## Ba₆PNBi₂ (No. 187), superlattice period 2 + 2
DFT (PBE) results
volume: 39.3 Å³/atom

## cubic strontium tin oxide
rigid-ion Morse (force field) results
volume: 13.5 Å³/atom
measured: SrSnO3 (Pnma): volume = 13.07 Å³/atom (diffraction)

## AlGaAs2 (P3m1), 2 + 2 superlattice
DFT (PBEsol) results
remark: doubtful
volume: 22.8 Å³/atom

## intermetallic RuIr (No. 123), superlattice period 3 + 3
DFT (PBE) results
volume: 14.2 Å³/atom

## RbCl (Pm-3m)
PET-OMAD-S (machine-learned potential) results
volume: 29.4 Å³/atom
measured: RbCl (Fm-3m): volume = 35.60 Å³/atom (diffraction)

## MoWSSe3 (P3m1), 2 + 2 superlattice
GFN1-xTB (tight binding) results
volume: 18.7 Å³/atom

## Cd2SeTe (P-4m2)
PET-OMat-S (machine-learned potential) results
volume: 33.0 Å³/atom

## NbSSe (No. 160)
rev-vdW-DF2 results
volume: 20.6 Å³/atom

## InAlScYN₄ (No. 6), superlattice period 2 + 2
DFT (r2SCAN) results
volume: 12.3 Å³/atom

## Al₂B₂N₂AsP (No. 156), superlattice period 3 + 3
DFT (PBEsol) results
volume: 11.9 Å³/atom

## Cs2MgCdBr6 (P-6m2), 2 + 2 superlattice
DFT (PBEsol) results
volume: 32.9 Å³/atom

## intermetallic Mo₂Co₃Pt₃ (No. 115)
DFT (PBE) results
volume: 13.7 Å³/atom

## Pt (Fm-3m)
MS2 results
volume: 14.9 Å³/atom
measured: volume = 15.09 Å³/atom (diffraction)

## LuCsSeS (No. 10), superlattice period 1 + 1
DFT (r2SCAN) results
volume: 29.7 Å³/atom

## Zn₂HgCdS₂Se₂ (No. 156), superlattice period 3 + 3
DFT (r2SCAN) results
volume: 24.2 Å³/atom

## silver titanium sulfide (Ag₄TiS₄) (No. 121)
PET-MAD-S 1.6 (machine-learned potential) results
volume: 22.1 Å³/atom

## CoNiTa4 (P4/nmm), 2 + 2 superlattice
EAM (force field) results
volume: 16.8 Å³/atom

## magnesium zinc cadmium oxide (MgZnCd₂O₄) (No. 115), superlattice period 1 + 1
SevenNet-0 (machine-learned potential) results
volume: 14.6 Å³/atom

## zirconium tin sulfide (ZrSnS₄) (No. 12)
DFT-LDA results
volume: 21.3 Å³/atom

## HfTiGe2Si2 (P2), 2 + 2 superlattice
PET-OMat-S (machine-learned potential) results
volume: 16.2 Å³/atom

## hafnium(IV) chloride (No. 13)
PET-OMAD-S+D3(BJ) (machine-learned potential) results
volume: 25.4 Å³/atom
measured: volume = 27.35 Å³/atom (diffraction)

## YScIn2Al2N6 (P3m1), 1 + 1 superlattice
SevenNet-0 (machine-learned potential) results
volume: 11.6 Å³/atom

## Cd₃MgSe₂S₂ (No. 111), superlattice period 2 + 2
MACE-MPA-0 (machine-learned potential) results
volume: 27.4 Å³/atom

## GaAlIn₄As₄Sb₂ (No. 156), superlattice period 2 + 2
DFT (r2SCAN) results
volume: 28.7 Å³/atom

## In2AlGaAs4 (Pm), 3 + 3 superlattice
DFT (r2SCAN) results
volume: 25.5 Å³/atom

## A15 IrMo₃
PET-MAD-S 1.6 (machine-learned potential) results
volume: 15.3 Å³/atom

## indium gallium nitride (InGaN₂) (No. 26)
PET-OMat-S (machine-learned potential) results
volume: 13.8 Å³/atom

## hcp hafnium metal
RPBE results
volume: 23.2 Å³/atom
measured: volume = 22.38 Å³/atom (diffraction)

## intermetallic CoPtCu₂ (No. 99)
EAM (force field) results
volume: 12.1 Å³/atom

## intermetallic ZrTaMo (No. 67), superlattice period 2 + 2
DFT (PBE) results
volume: 18.8 Å³/atom

## MnCoPdNi (Pmmm)
SevenNet-l3i5 (machine-learned potential) results
volume: 12.7 Å³/atom

## CsLuSe2 (R-3m)
DFT (PBEsol) results
volume: 30.1 Å³/atom